| compound | space group | case | functional | remark | result | experiment |
|---|---|---|---|---|---|---|
| Fe1 Mn1 V2 | P4/mmm | Cr dopant on a Fe site (Cr(Fe)), 12.5% Cr doping | DFT (r2SCAN) | doubtful | density of states within about 0.4 eV of the Fermi energy 0.526 states/eV per atom; spin polarization P close to the Fermi level 24.65 %; total spin magnetic moment of the cell 6.666 Bohr magnetons; largest single-site spin moment (m_max) 2.871 Bohr magnetons | - |
| alpha-plumbous fluoride(0 0 1) surface | Pnma | film 11.5 angstroms in thickness | DFT-PBEsol | - | CBM depth below vacuum 2.14 eV | - |
| ordered In0.5Ga0.5N | R3m | O dopant on a N site (ON) (next to 1 Ga and 3 In), on 1 of 14 sublattice sites | DFT-PBE | - | a-axis length 3.393 Å; unit-cell parameter c 16.79 Å; doped-site bond distance d_avg, averaged over the 4 nearest neighbours 2.147 Å; atomic volume change ΔΩ/Ω0 0.746 % | - |
| Nb1 O8 Ta1 W2 | Cmm2 | - | DFT-PBE | doubtful: it includes the strain energy of another functional's geometry | E_form -2.25 eV per atom | - |
| Li2CdSiGe2 | R3m | Pb substituting for Li (site 2 of 2), 1 in 8 | DFT-PBEsol | - | substitutional energy 1.89 eV | - |
| aluminum orthotantalate | C2/m | - | DFT-PBEsol | - | mean atomic volume 11.9 A^3/atom | volume 11.73 Å³/atom (diffraction) |
| Ge1 Hf1 O8 Si1 Zr1 | I-4m2 | - | DFT-PBE | doubtful: it includes the strain energy of another functional's geometry | excess enthalpy over a mechanical mixture of I-4m2 HfZrSi2O8 and I-4m2 HfZrGe2O8 6.164 meV atom⁻¹ | - |
| α-cristobalite silicon(IV) oxide(1 0 0) surface | - | film 10.1 angstroms in thickness | DFT-PBEsol | - | calculated minimum direct band gap 2.291 eV | bulk SiO2 (P42/mnm): optical gap 8.75 eV (single crystal, 290 K, optical absorption threshold) |
| Pt1 Si2 Ta1(1 0 0) surface | Pmn21 | film 3.5 angstroms in thickness | DFT-PBEsol | - | E_surf 1.75 J/m^2 | - |
| 1T-SnSe2 | P-3m1 | - | r2SCAN+D3(BJ) | - | calculated bandgap energy 0.60 eV | band gap 1.03 eV |
| ordered ZrSi0.5Ge0.5(0 1 0) surface | P21/m | film 5.8 angstroms in thickness | DFT (r2SCAN) | doubtful: it includes the strain energy of another functional's geometry | E_surf 1.69 J/m^2 | - |
| Sn3C5 | P-43m | - | DFT (LDA) | - | E_form 1.22 eV per atom | - |
| rock-salt HfC | Fm-3m | - | PET-OMAD-S (machine-learned potential) | - | mean atomic volume 12.2 A^3/atom | - |
| Al2 Ca1 O6 Sr1 | P4/mmm | - | DFT-PBE | doubtful | density of states within about 0.4 eV of the Fermi energy 0.603 states/eV per atom | - |
| wurtzite aluminum monophosphide | - | - | DFT-PBE | - | mean atomic volume 20.9 A^3/atom | - |
| ordered Hf0.5Ti0.5O2 | C2/m | neutral H in an interstitial position (H(i)), supercell of 36 atoms | r2SCAN+rVV10 | - | total spin magnetic moment of the cell 1 Bohr magnetons; largest single-site spin moment (m_max) 0.455 Bohr magnetons | - |
| ordered Ge0.5Si0.5P | - | Se dopant on a P site (SeP) (site 5 of 6) in a sheet, 5.56% Se doping | PBE+D3 | - | calculated width of the largest electronic gap close to EF 1.524 eV; calculated energy gap between occupied and unoccupied states 0.000 eV | - |
| C4 Ga1 In1 Mg2 Sc2 | I-42m | - | DFT-PBE | - | E_form 0.46 eV per atom | - |
| Ir1 Mn3 | P63/mmc | neutral Ir on the Mn site (IrMn), Ir-rich environment, 24 atoms per supercell | DFT (LDA) | doubtful: the run may have ended in a false, metastable or unconverged electronic or spin state | energy of formation -0.31 eV | - |
| Al2 Ru4 Ta1 Ti1 | R-3m | - | DFT-PBEsol | - | B0 242 GPa | - |
| ordered Ge2.5Si0.5N4 | I-4 | neutral N vacancy (VN) (next to 2 Ge and 1 Si), supercell of 28 atoms | DFT-PBE | - | total spin magnetic moment of the cell 0.998 Bohr magnetons; largest single-site spin moment (m_max) 0.390 Bohr magnetons | - |
| ordered W0.5Mo0.5Si2(1 0 0) surface | C2/m | film 12.2 angstroms in thickness | PET-OMAD-S (machine-learned potential) | - | E_surf 2.47 J/m^2 | - |
| ZrMoTeO8 | P3m1 | - | PBE+D3(BJ) | doubtful | reciprocal of the direction-averaged inverse hole effective mass 4.870 m_e | - |
| Ag2 Au1 In1 O2 | P21/m | - | DFT (r2SCAN) | - | E_form -0.22 eV per atom | - |
| Mo1 N1 Ti1 | Imma | - | DFT-PBEsol | - | mean atomic volume 11.8 A^3/atom | - |
| K1 Pb2 | Fd-3m | neutral Pb vacancy (VPb), K-rich environment, 24 atoms per supercell | SCAN | doubtful: it includes the strain energy of another functional's geometry | energy of formation 0.52 eV | - |
| Mn1 Na1 P1(1 0 0) surface | P4/nmm | film 3.8 angstroms in thickness | DFT-PBE | - | E_surf 0.87 J/m^2 | - |
| Bi1 Sb1 Se2 Te1 | R-3m | 2D form, 1L | PBE+D3(BJ) | - | E_form -0.17 eV per atom | - |
| rhombohedral bismuth iron oxide | R3c | neutral Fe vacancy (VFe), supercell of 40 atoms | hybrid DFT (HSE06) | - | calculated width of the largest electronic gap close to EF 1.248 eV; calculated energy gap between occupied and unoccupied states 1.248 eV; total spin magnetic moment of the cell 2 Bohr magnetons; largest single-site spin moment (m_max) 3.947 Bohr magnetons | - |
| rutile CrO2 | P42/mnm | neutral O vacancy, 24-atom cell | DFT-PBEsol | - | average outward breathing displacement of the defect's nearest neighbours 0.183 Å; maximum atomic displacement in the host lattice 0.275 Å | - |
| geikielite (magnesium titanium trioxide) | R-3 | - | DFT-PBEsol | - | average high-frequency dielectric constant 4.744 | - |
| N2 V1 W1(10-10) surface | P-3m1 | film 9.7 angstroms in thickness | PET-MAD-S 1.6 (machine-learned potential) | - | E_surf 2.19 J/m^2 | - |